formula; symmetry; system; expt.; method; computed min. direct gap [eV]
ordered Cd₀.₂₅Zn₀.₇₅Te; R3m, no. 160; -; -; r2SCAN0; 2.577
ordered In₀.₇₅Ga₀.₂₅Se; P3m1, no. 156; +1% [11-20] uniaxial strain; -; HSE06@PBE; 0.875
AsNbO4; P-4m2; -; -; DFT (r2SCAN); 1.037
tetragonal lead titanate; P4mm, no. 99; +1% [001] uniaxial strain; -; DFT (PBEsol); 2.293
LiPSe2; Cm; -; -; DFT (PBEsol); 0.237
cadmium chloride; R-3m, no. 166; -1% [11-20] uniaxial strain; unstrained CdCl2 (R-3m): band gap 6.4 eV (single crystal, near-normal-incidence reflectance); HSE06@PBE; 4.923
sulvanite copper niobium sulfide; P-43m, no. 215; -; -; hybrid DFT (HSE06); 3.189
ordered KAgSe₀.₅Te₀.₅; P4mm, no. 99; -; -; DFT (LDA); 0.378
GeHfNi; F-43m, no. 216; -; -; WC; 1.214
alpha-BeCl2; Ibam; -; -; r2SCAN+D4; 7.402
tin dioxide; P4₂/nmc, no. 137; -; SnO2 (rutile, P42/mnm): band gap 3.59 eV; DFT (r2SCAN); 1.783
Mo2S2SeTe; P3m1; -2% uniaxial strain along [11-20]; -; hybrid DFT (HSE06); 1.052